First-principles data

compound	symmetry	system	theory	remark	result	observed
ZrPtGe	F-43m	-	GGA-PBE	-	CBM effective mass 1.07 m₀	-
CoNiCu	P3m1, no. 156	-	r2SCAN+rVV10	doubtful: it includes the strain energy of another functional's geometry	E_f 0.1 eV atom⁻¹	-
PdPtGeSi	P2₁, no. 4	superlattice period 2 + 2	WC	doubtful: it includes the strain energy of another functional's geometry	E_f -0.5 eV atom⁻¹	-
CoNiSi₄	P4/mmm, no. 123	-	revPBE	doubtful: it includes the strain energy of another functional's geometry	E_f -0.4 eV atom⁻¹	-
InGaSe2	-	sheet, two layers, turned 180°, Se over In	HSE	doubtful	ionization potential (IP) 6.2 eV	-
HfSTe	-	2D sheet	GGA-PBE	-	mean density of states in a window of roughly ±0.2 eV centred on EF 0.158 states/eV per atom	-
MnFeCoNi	Pmmm, no. 47	superlattice period 2 + 2	GGA-PBEsol	-	net magnetic moment μ 1.9 Bohr magnetons per atom	MnFeCoNi (fcc, Fm-3m): saturation moment per atom = 0.19 μB (as-cast, not at 0 K)
TiGaAl₂Sb₄	P4̄m2, no. 115	-	GGA-PBE	-	maximum site-projected spin moment 0.847 Bohr magnetons	-
Zr₃CN	R3̄, no. 148	-	GGA-PBE	-	mean density of states in a window of roughly ±0.4 eV centred on EF 0.612 states/eV per atom	-
ordered Ta₀.₅Nb₀.₅C	Pmma, no. 51	-	LAK	-	mean density of states in a window of roughly ±0.4 eV centred on EF 0.352 states/eV per atom	-
KLaSb	Imm2	-	GGA-PBE	doubtful: it includes the strain energy of another functional's geometry	E_f -0.5 eV atom⁻¹	-
VS₂ (vanadium(IV) sulfide)	-	2D sheet	r²SCAN	-	maximum site-projected spin moment 0.970 Bohr magnetons	-
PtS₂ (platinum disulphide)	-	2D sheet	PBE+D3(BJ)	-	ionization potential (IP) 6.3 eV	-
PbSb₂Te₄	-	2D sheet	rev-vdW-DF2	-	ionization potential (IP) 5.3 eV	-
BN (boron nitride)	-	2D sheet	DFT-LDA	-	ionization potential (IP) 6.1 eV	-
Ga₂NAs	P3m1, no. 156	-	DFT-LDA	-	E_f -0.3 eV atom⁻¹	-
W₂VCrN₄	Pmm2, no. 25	superlattice period 2 + 2	GGA-PBE	-	mean density of states in a window of roughly ±0.4 eV centred on EF 0.551 states/eV per atom	-
SrZnF₄	P4/mmm, no. 123	-	DFT-LDA	-	computed bandgap 3.8 eV	-
WS₂ (tungsten(IV) sulfide)	-	2D sheet, 180°-twisted bilayer with S in the hollow position	PBE+D3(BJ)	-	lattice constant a 3.159 angstrom; average distance from each atom to its closest neighbor 2.409 angstrom; height difference Δz between the highest and lowest atoms 9.297 angstrom; distance between the centres of the two layers 6.146 angstrom	-
WSe2	-	sheet, two layers, parallel, Se over a hollow	PW91	doubtful	electron affinity 3.6 eV	-
AlCdC2Ni6	P4/mmm	1 + 1 superlattice	optB88-vdW	-	mean density of states in a window of roughly ±0.4 eV centred on EF 0.532 states/eV per atom	-
zinc blende gallium mononitride	-	-	GGA-PBEsol	-	volume 11 Å^3/atom	GaN (P63mc): volume = 11.52 Å³/atom (diffraction)
WAs	P63mc	-	MACE-MPA-0 (machine-learned potential)	-	volume 17 Å^3/atom	-
Th2P2SeS	P21/m	2 + 2 superlattice	GGA-PBEsol	doubtful: the cells may differ in a second way, such as a distortion that only some of them made, so their differences needn't come from the stated change	mean density of states in a window of roughly ±0.4 eV centred on EF 0.297 states/eV per atom	-